DFT results

Formula	Space group	Case	observed	Functional	Volume [Å³/atom]
elpasolite Cs2KInF6	Fm-3m	-	-	DFT (PBE)	21.1
SrLaMnFeO6	R3	-	-	r2SCAN+U	11.6
brownmillerite Sr2Fe2O5	#46	-	volume = 13.57 Å³/atom (diffraction)	r2SCAN+rVV10	13.3
MnFeGe	P4/nmm	-	-	r2SCAN+rVV10	13.3
CsRbTe	F-43m	-	-	DFT (r2SCAN)	56.3
monoclinic ZnNi(CN)2	#15	-	-	DFT (r2SCAN)	15.2
trigonal Ti9Sn2B4S5	#156	NSP calculation	-	DFT (PBE)	13.8
monoclinic potassium tungstate (K2WO4)	#12	-	volume = 18.36 Å³/atom (diffraction)	DFT (r2SCAN)	18.3